Task: estimate the PBE0@PBE result for a 2D form of Hf<sub>3</sub>S<sub>4</sub>Se<sub>2</sub> [No. 12] (1 monolayer).
Answer: electron affinity 4.41 eV

Q: What does r2SCAN give for CdMg<sub>3</sub>S<sub>3</sub>Se [No. 160]?
A: The harmonic average of the effective mass of holes over crystal directions is 0.632 m₀.

Task: estimate the PET-OMat-S+D3(BJ) (machine-learned potential) result for InGa<sub>3</sub>Se<sub>4</sub> (indium gallium selenide) [No. 8].
Answer: lowest zone-centre optic mode frequency (negative when imaginary) 48.15 cm^-1

Task: estimate the PBEsol result for Sb substituting for Sn in SnGe7 [Pmm2] (1 in 4) (remark: doubtful).
Answer: electronic DOS in a window of about ±0.4 eV centered on the Fermi energy 0.133 states/eV per atom

Task: estimate the PBEsol result for a neutral Va<sub>C</sub> center (site 2 of 3) in Si<sub>2</sub>CGe [No. 8] (supercell of 36 atoms).
Answer: electronic DOS in a window of about ±0.4 eV centered on the Fermi energy 0.175 states/eV per atom

Q: What does PBEsol give for the CuPt-ordered InGaP<sub>2</sub>(11-20) surface [No. 160] (6.0 Å slab)?
A: The E<sub>surf</sub> is 0.76 J/m².

Task: estimate the PBEsol result for the (010) surface of AgCuS (silver copper sulfide) [No. 63] (13.4 Å slab).
Answer: ionization potential 4.84 eV

Task: estimate the PBE+D3(BJ) result for InGaS<sub>2</sub> (indium gallium sulfide) [No. 160].
Answer: E<sub>f</sub> -0.64 eV/atom

Task: estimate the WC result for the Hg<sub>5</sub>SSe<sub>4</sub>(11-20) surface [No. 160] (6.5 Å slab) (remark: doubtful: it includes the strain energy of another functional's geometry).
Answer: E<sub>surf</sub> 0.21 J/m²

Q: What does HSE06 give for Ga<sub>2</sub>CS [No. 160]?
A: The calculated band-gap energy is 1.68 eV.

Task: estimate the PBE result for the (111) surface of L12 Pt3Zn [Pm-3m] (8.9 Å film) (remark: doubtful: it includes the strain energy of another functional's geometry).
Answer: E<sub>surf</sub> 1.33 J/m²

Q: What does rSCAN give for a neutral Ga<sub>i</sub> center in GaAlN<sub>2</sub> (gallium aluminum nitride) [No. 156] (pure-element reservoirs, 36-atom supercell) (remark: doubtful: it includes the strain energy of another functional's geometry)?
A: The formation energy E<sub>f</sub> is 9.47 eV.

Task: estimate the PBE0@PBE result for the AgAlSSe(010) surface [No. 9] (12.5 Å slab).
Answer: ionization potential 6.95 eV

Task: estimate the r2SCAN result for the (001) surface of HfZr<sub>3</sub>O<sub>8</sub> (hafnium zirconium oxide) [No. 71] (3.5 Å slab).
Answer: vacuum work function 5.80 eV

Task: estimate the HSE06 result for the (11-20) surface of ScAl<sub>3</sub>N<sub>4</sub> (scandium aluminum nitride) [No. 156] (8.0 Å slab).
Answer: calculated direct band gap 3.572 eV

Task: estimate the PET-MAD-S 1.6 (machine-learned potential) result for Pb5SeTe4 [I4/mmm].
Answer: E<sub>f</sub> -0.54 eV/atom

Task: estimate the PBEsol result for ilmenite NaSbO<sub>3</sub>.
Answer: a-axis length 5.335 Å, lattice parameter c 16.02 Å, density ρ 4.863 g cm⁻³, mean distance to the closest neighbouring atom 2.063 Å and average distance from Na to its 6 nearest neighbors 2.439 Å
As measured, NaSbO3 (R-3) has a = 5.301, c = 15.932 Å (X-ray diffraction) and a density of 4.95 g/cm³ (brizziite, calculated from X-ray cell).

Q: What does PBE+D3(BJ) give for H4NBr [P-43m] (remark: doubtful: it includes the strain energy of another functional's geometry)?
A: The E<sub>f</sub> is -0.64 eV/atom.
In experiments on H4NBr (solid, Pm-3m), the formation enthalpy is -270.8 kJ/mol (298 K).

Task: estimate the r2SCAN result for the (001) surface of Ti2Cu [I4/mmm] (10.6 Å film).
Answer: electronic DOS in a window of about ±0.2 eV centered on the Fermi energy 1.687 states/eV per atom

Task: estimate the r2SCAN result for B27 FeB.
Answer: electronic DOS in a window of about ±0.2 eV centered on the Fermi energy 0.592 states/eV per atom, spin polarization ratio near the Fermi energy -36.10 % and maximum local spin moment 1.957 Bohr magnetons
In experiments on it, the ordered moment is 1.1 μB (for Fe, 4 K, magnetisation).

Task: estimate the PBE result for Sc<sub>5</sub>N<sub>4</sub>P [No. 87].
Answer: E<sub>f</sub> -1.65 eV/atom

Task: estimate the PBE result for a Ti<sub>Sc</sub> center in ScZnInO<sub>4</sub> (scandium zinc indium oxide) [No. 160] (on 1 of 4 sublattice sites).
Answer: a-axis length 3.424 Å, lattice parameter c 26.85 Å, average bond length at the dopant site (5 nearest neighbors) 1.937 Å and relative change in volume per atom -0.781 %

Q: What does SevenNet-l3i5 (machine-learned potential) give for Bi5SbNi6 [R32]?
A: The incompressibility is 91 GPa.

Q: What does r2SCAN+D3(BJ) give for a neutral Va<sub>Ti</sub> center (site 1 of 2) in Zr<sub>2</sub>Ti<sub>3</sub>N<sub>5</sub> (zirconium titanium nitride) [No. 166] (pure-element reservoirs, 40-atom supercell) (remark: doubtful: it includes the strain energy of another functional's geometry)?
A: The formation energy E<sub>f</sub> is 3.89 eV.